Calculated properties

compound  symmetry  system  theory  calculated band gap [eV]  measured
GdCuCd  P-62m  (10-10) surface, 6.4 Å film  HSE03  0.00  -
Ni3Cu5In4  P-3m1, #164  -  HSE06  0.00  -
Be3HgTe2S2  Cmm2  -  HSE06  1.48  -
LaAu2ZnGa2(11-20) surface  P-3m1, #164  4.4 Å slab  HSE06  0.00  -
ZrPbO4  I4_1/a, #88  -  sX-LDA  2.97  -
Ag5Al2  I4/mmm  (110) surface, 6.5 Å film  HSEsol  0.00  -
W3Au  Pm-3n, #223  -  r²SCAN+SOC  0.00  -
delafossite ScCuO2(11-20) surface  R-3m, #166  9.6 Å slab  HSE06  3.60  bulk ScCuO2 (3-layer polytype, R-3m): optical gap 3.88 eV (powder, UV-vis absorption spectra)
HgCd2(001) surface  I4/mmm, #139  17.3 Å slab  TASK  0.00  -
NbSe2IBr  P-1, #2  nanosheet, 1 monolayer  rVV10  0.99  -
Fe2Al(001) surface  I4_1/amd, #141  16.7 Å slab  LDA  0.00  -
Ba2PdPH(100) surface  P2_1/m, #11  13.0 Å slab  AM05  0.36  -
SrMg5P4(11-20) surface  P-3m1, #164  8.4 Å slab  HISS  2.31  -
Ag4CdHgSi2Se2Te6  Cm, #8  -  HSE06  0.84  -
Zn3S2Te  P3m1  -  HSE06  1.20  -
HfTi3P2  I4mm, #107  -  HSE06  0.00  -
Ti4GeC2Bi  P-6m2  -  vdW-DF2  0.00  -
Fe5Co2Rh  I4/mmm, #139  -  HSE06  0.00  -
W2Pt3Pd  Pmm2, #25  -  HSE06  0.00  -
AmI2  P2_1/c, #14  -  HSE06  2.13  -
Y5CuGa4(101) surface  P4/mmm, #123  13.7 Å slab  HISS  0.00  -
ScRh2Si  I4/mmm  -  r²SCAN+SOC  0.00  -
Ga3Al2P2Sb3(010) surface  Cm, #8  8.3 Å slab  N12-SX  1.46  -
Ba2La2CuAgO8  Amm2, #38  -  mBEEF  0.00  -